With PET-OMat-S+D3(BJ) (machine-learned potential), we obtain for the (10-10) facet of dicalcium nitride hydride (P-3m1, #164) (t_film = 12.0 Å) a surface energy γ of 0.94 J/m².
Calculations on the (11-20) surface of Cd2AsCl (P3m1) (4.4 Å film) with DFT-r2SCAN yield a valence band maximum below the vacuum level of 5.73 eV.
Calculations on a neutral vacant gallium site (Va_Ga) in InGaAl2O6 (R3, #146) (supercell size: 40 atoms, reference: pure elements) with DFT-PBE yield a formation enthalpy of 8.23 eV.
Experimentally, InSe (R3m) has a band gap of 1.39 eV (nanostructure, 7 layers, 300 K, Photoluminescence). Calculations on a sheet of γ-InSe (R3m) (1 layer) with HSE06@PBE yield a computed VBM–CBM gap of 2.29 eV.
Calculations on In2CuIrSn2 (R-3m, #166) with DFT (LDA) yield a unit-cell parameter a of 4.484 Å, a c of 21.51 Å, a mass density of 9.613 g/cm3, an average nearest-neighbour interatomic distance of 2.697 Å and a minimum distance between any two atoms of 2.666 Å.
Calculations on the (100) facet of CoNiGeSi (P2_1, #4) (t_film = 13.7 Å) with DFT-PBE yield a density of states within about 0.2 eV of the Fermi energy of 0.456 states/eV per atom.
With DFT-PBE, we obtain for a carbon substitutional on nitrogen (C_N) (next to 1 Hf, 1 Nb and 4 Zr) in Hf2Zr3NbN6 (P2/m, #10) (1 out of 12) a density of states within about 0.4 eV of the Fermi energy of 0.310 states/eV per atom.
With DFT-PBEsol, we obtain for a vanadium substitutional on titanium (4-fold site) in zirconium titanate (Cm, #8) (25% V doping) (remark: doubtful) a maximum atom-resolved spin moment of 0.898 Bohr magnetons.
Calculations on the (110) facet of L10 NiFe (t_film = 7.0 Å) with DFT-PBEsol yield a surface energy γ of 2.77 J/m².
Calculations on a phosphorus substitutional on germanium (P_Ge) in Si2CGe (P-4m2, #115) (1 out of 8) with AM05 yield a density of states within about 0.4 eV of the Fermi energy of 0.145 states/eV per atom.
Calculations on the (11-20) facet of O3-NaScO2 (t_film = 6.3 Å) with PET-OMat-S (machine-learned potential) yield a surface energy γ of 1.32 J/m².
Calculations on the (010) facet of titanium disilicide (Immm, #71) (t_film = 8.5 Å) with MACE-MPA-0 (machine-learned potential) yield a surface energy γ of 1.95 J/m².
With PET-OMat-S (machine-learned potential), we obtain for the (010) surface of NbMn (Cmmm) (8.9 Å film) a surface energy γ of 1.78 J/m².
Calculations on NiAuIn2 (C2/m, #12) with DFT-PBE (remark: doubtful: it includes the strain energy of another functional's geometry) yield a formation enthalpy of -0.14 eV atom⁻¹.
In the lab, undoped As2Se3 (amorphous) shows an optical gap of 1.76 eV (300 K, liquid quenched). Calculations on a neutral vacant selenium site (Va_Se) (site 3 of 3) in diarsenic triselenide (C2/m, #12) (periodic cell with 30 atoms) with PBE+D3(BJ) yield a computed max. energy gap near EF of 0.450 eV and a computed gap between the highest occupied and lowest unoccupied levels of 0.450 eV.
With PBE+D3(BJ), we obtain for Ge substituting for In (next to 1 In and 3 Te) in In3GaTe2Se2 (P3m1) (1 in 12) (remark: doubtful: the moment doesn't fit the electron count, so bands are partly filled on this k-mesh) a computed gap between the highest occupied and lowest unoccupied levels of 0.000 eV.